DFT results

LaCoCu4 [Cmmm, no. 65]
functional: r2SCAN
maximum local moment m_max: 1.55 μB
volume magnetization μ_0M: 0.00 T
magnitude of the spin polarisation P at the Fermi energy: 0.0 %
min(E_non-FM) − E_FM: -64 meV per magnetic atom

MoFeP2 [P63/mmc]
functional: r2SCAN
maximum local moment m_max: 1.81 μB
volume magnetization μ_0M: 0.00 T
magnitude of the spin polarisation P at the Fermi energy: 0.0 %
min(E_non-FM) − E_FM: -10 meV per magnetic atom

BaGdSb [I4/mmm, no. 139]
functional: PBE
maximum local moment m_max: 7.32 μB
volume magnetization μ_0M: 0.83 T
magnitude of the spin polarisation P at the Fermi energy: 21 %
min(E_non-FM) − E_FM: 4 meV per magnetic atom

TcPd9As [Pmmm, no. 47]
functional: r2SCAN
maximum local moment m_max: 2.03 μB
volume magnetization μ_0M: 0.00 T
magnitude of the spin polarisation P at the Fermi energy: 0.0 %
min(E_non-FM) − E_FM: -29 meV per magnetic atom

KZrTe2 [R-3m, no. 166]
functional: r2SCAN+rVV10
maximum local moment m_max: 0.28 μB
volume magnetization μ_0M: 0.04 T
magnitude of the spin polarisation P at the Fermi energy: 29 %
min(E_non-FM) − E_FM: 1 meV per magnetic atom

Ba2CuMoO6 [I4/mmm]
functional: r2SCAN+U
maximum local moment m_max: 0.66 μB
volume magnetization μ_0M: 0.00 T
min(E_non-FM) − E_FM: -36 meV per magnetic atom

BaLaGe [Pnma, no. 62]
functional: r2SCAN
maximum local moment m_max: 0.18 μB
volume magnetization μ_0M: 0.10 T
magnitude of the spin polarisation P at the Fermi energy: 30 %
min(E_non-FM) − E_FM: 44 meV per magnetic atom

GdSBr [R-3m, no. 166]
functional: r2SCAN+rVV10
maximum local moment m_max: 6.96 μB
volume magnetization μ_0M: 0.00 T
min(E_non-FM) − E_FM: -1 meV per magnetic atom

Gd3Ni2 [R-3, no. 148]
functional: r2SCAN
remark: the magnetic order is undecided
maximum local moment m_max: 7.23 μB
volume magnetization μ_0M: 2.36 T
magnitude of the spin polarisation P at the Fermi energy: 44 %
min(E_non-FM) − E_FM: 4 meV per magnetic atom
experimental value: Gd3Ni2 (C2/m): net moment 4.2 μB/atom (at 5 K, by magnetisation, on a polycrystal)

NpHg2Cd2 [R-3m]
functional: r2SCAN
maximum local moment m_max: 3.89 μB
volume magnetization μ_0M: 0.00 T
magnitude of the spin polarisation P at the Fermi energy: 0.0 %
min(E_non-FM) − E_FM: -468 meV per magnetic atom

UCu4Si2 [Cmmm, no. 65]
functional: r2SCAN
maximum local moment m_max: 2.28 μB
volume magnetization μ_0M: 0.00 T
magnitude of the spin polarisation P at the Fermi energy: 0.0 %
min(E_non-FM) − E_FM: -50 meV per magnetic atom

FeCoGa2 [I4/mmm, no. 139]
functional: r2SCAN
maximum local moment m_max: 2.28 μB
volume magnetization μ_0M: 0.00 T
magnitude of the spin polarisation P at the Fermi energy: 0.0 %

UPt3 [R-3m, no. 166]
functional: r2SCAN
maximum local moment m_max: 1.89 μB
volume magnetization μ_0M: 0.34 T
magnitude of the spin polarisation P at the Fermi energy: 88 %
min(E_non-FM) − E_FM: 22 meV per magnetic atom
experimental value: UPt3 (hexagonal MgCd3-type, P63/mmc): ordered moment 0.018 μB (single crystal, for U, neutron diffraction)

LaCo2As2 [I4/mmm, no. 139]
functional: r2SCAN
maximum local moment m_max: 1.03 μB
volume magnetization μ_0M: 0.27 T
magnitude of the spin polarisation P at the Fermi energy: 4 %
min(E_non-FM) − E_FM: 5 meV per magnetic atom
experimental value: saturation moment per atom 0.2 μB (single crystal, 2 K, magnetization against field)

LiCrGeO4 [Pmc21, no. 26]
functional: r2SCAN+U
maximum local moment m_max: 2.40 μB
volume magnetization μ_0M: 0.00 T
min(E_non-FM) − E_FM: -25 meV per magnetic atom

CeIr2B2 [Fddd, no. 70]
functional: r2SCAN
remark: the magnetic order is undecided
maximum local moment m_max: 0.96 μB
volume magnetization μ_0M: 0.17 T
magnitude of the spin polarisation P at the Fermi energy: 29 %
min(E_non-FM) − E_FM: 0.0 meV per magnetic atom